Computed values

Q: What does LDA give for a neutral Cd vacancy (site 3 of 5) in Cd5SeTe4 [Cm] (30-atom cell, from the pure elements) (remark: doubtful: it includes the strain energy of another functional's geometry)?
A: The formation energy E_f is 2.87 eV.

Q: What does LDA give for GaAl2NAs2 [Imm2, #44] (remark: doubtful: it includes the strain energy of another functional's geometry)?
A: The E_f is -0.55 eV atom⁻¹.

Q: What does SevenNet-l3i5 (machine-learned potential) give for Ni3In2Bi2 [C2/m]?
A: The bulk modulus B is 89 GPa.

Task: estimate the PBE+D3(BJ) result for the (110) surface plane of orthorhombic tridymite (silica) [C2221, #20] (13.2 Å thick).
Answer: electron affinity 4.99 eV
Experiment gives SiO2 (phase not stated) an electron affinity of 0.9 eV.

Q: What does PBEsol+U give for ordered PbZr0.5Ti0.5O3 [P4/mmm, #123]?
A: The orientationally averaged effective hole mass (harmonic average) is 0.431 mₑ.

Task: estimate the LDA result for the RuCuAl2 (110) surface [Cmme, #67] (8.7 Å thick).
Answer: WF 4.88 eV

Q: What does HSE06 give for the ordered CsGaBr1.5Cl1.5 (110) surface [Fmm2, #42] (7.5 Å thick)?
A: The calculated direct band gap is 3.659 eV.

Q: What does PBEsol give for C11b Ti2Pd?
A: The unit cell dimension a is 3.088 Å, the length of lattice vector c is 9.789 Å, the density ρ is 7.194 g/cm³, the average distance from each atom to its closest neighbor is 2.711 Å and the minimum distance between any two atoms is 2.711 Å.
Measurements on Ti2Pd (I4/mmm) find a = 3.09, c = 10.084 Å (C11b).

Q: What does PBEsol give for the CoCu3 (110) surface [Pmmm, #47] (8.1 Å thick)?
A: The average distance from each atom to its closest neighbor is 2.426 Å, the slab thickness between the outermost nuclei is 6.177 Å and the minimum distance between any two atoms is 2.295 Å.

Q: What does PET-OMat-S+D3(BJ) (machine-learned potential) give for BiSb7Te12 [R3m]?
A: The bulk modulus B is 28 GPa.

Task: estimate the PBE+rVV10L result for the (111) surface of bcc Fe [Im-3m] (7.2 Å film).
Answer: WF 4.10 eV
When it is measured, the work function is 4.81 eV (bcc, single crystal, (111) face, photoemission).

Task: estimate the LAK result for a neutral aluminum-site vacancy in fluorite-type platinum dialuminide (Pt-rich case, periodic cell with 48 atoms) (remark: doubtful: it includes the strain energy of another functional's geometry).
Answer: formation energy E_f 0.73 eV

Task: estimate the PBE result for ordered Sn0.5Si0.5O2 [P2, #3].
Answer: calculated band-gap energy 2.60 eV

Task: estimate the r2SCAN result for GaSi11N16 [Pm] (remark: doubtful: the moment doesn't fit the electron count, so bands are partly filled on this k-mesh).
Answer: largest on-site spin moment 0.176 Bohr magnetons

Q: What does PBE give for NaSbSSe [R3m]?
A: The unit cell dimension a is 4.067 Å and the length of lattice vector c is 20.84 Å.

Task: estimate the PBEsol result for the (001) surface of Hf2Ag [I4/mmm] (11.8 Å film).
Answer: WF 3.92 eV

Task: estimate the PBE+D3(BJ) result for ordered KAl0.5In0.5Te2 [I-42m, #121].
Answer: bulk modulus B 22 GPa

Task: estimate the PBE+D3(BJ) result for a sheet of alpha-MgCl2 [R-3m] (1 layer).
Answer: cleaving energy 0.20 J m⁻²

Task: estimate the HSE06@PBE result for the Cd3SSeTe (100) surface [Imm2, #44] (4.4 Å thick).
Answer: valence band maximum below the vacuum level 5.88 eV

Task: estimate the PBEsol result for indium [Im-3m, #229].
Answer: atomic volume 25.3 Å3/atom
Experiment gives In (I4/mmm) a volume of 25.49 Å³/atom (diffraction).

Q: What does PBE give for the PdNiGe (100) surface [P4/nmm, #129] (7.3 Å thick)?
A: The average distance from each atom to its closest neighbor is 2.414 Å, the slab thickness between the outermost nuclei is 5.582 Å and the minimum distance between any two atoms is 2.359 Å.

Q: What does GLLB-SC give for a 2D slab of antimony selenide [Pnma, #62] (N = 2 layers)?
A: The calculated direct band gap is 1.592 eV.
When bulk Sb2Se3 (orthorhombic, Pnma) is measured, the smallest direct gap is 1.17 eV (298 K).

Task: estimate the SevenNet-0 (machine-learned potential) result for the Ni2AuSn (110) surface [Fm-3m, #225] (8.8 Å thick).
Answer: surface formation energy 0.86 J m⁻²

Q: What does r2SCAN give for the (100) surface of CoPtSi2 [Pmn21] (10.3 Å film)?
A: The calculated band-gap energy is 0.00 eV.